Computed values

* MgCoGe (P4/nmm): r2SCAN a-axis length 3.855 Å, unit-cell edge length c 6.121 Å, mass density 5.692 g/cc, mean nearest-neighbour distance 2.492 Å, smallest interatomic separation 2.366 Å; vs measured: a = 3.896, c = 6.193 Å (X-ray diffraction)
* beta-zinc(II) oxalate, Zn-site Hg, on 1 of 6 sublattice sites: mBEEF (remark: doubtful: it includes the strain energy of another functional's geometry) substitutional energy 2.89 eV
* La3Y2Bi4Sb (Imm2, No. 44): r2SCAN electronic density of states near the Fermi level (within about 0.4 eV) 0.128 states/eV per atom, excess enthalpy over a mechanical mixture of Immm La5Bi4Sb and Immm Y5Bi4Sb 20.36 meV/atom
* manganese metal (P6_3/mmc, No. 194): vdW-DF3-opt1 electronic density of states near the Fermi level (within about 0.2 eV) 1.355 states/eV per atom
* Co2AlSi2 (P-3m1, No. 164), Co-site As, on 1 of 12 sublattice sites: BLYP electronic density of states near the Fermi level (within about 0.4 eV) 0.299 states/eV per atom
* anti-NiAs-type niobium mononitride: rev-vdW-DF2 electronic density of states near the Fermi level (within about 0.4 eV) 0.209 states/eV per atom
* Zr2Nb3Fe (R-3m), Mo substituting for Fe, 1 in 4: r2SCAN substitutional energy -0.38 eV
* LiAg3Ru2O6 (C2/m, No. 12), Ru-site Al, on 1 of 6 sublattice sites: PBEsol (remark: doubtful: two programs disagree under PBEsol) electronic density of states near the Fermi level (within about 0.4 eV) 0.384 states/eV per atom, total magnetic moment per cell 10.98 μ_B, maximum site-projected spin moment 1.313 μ_B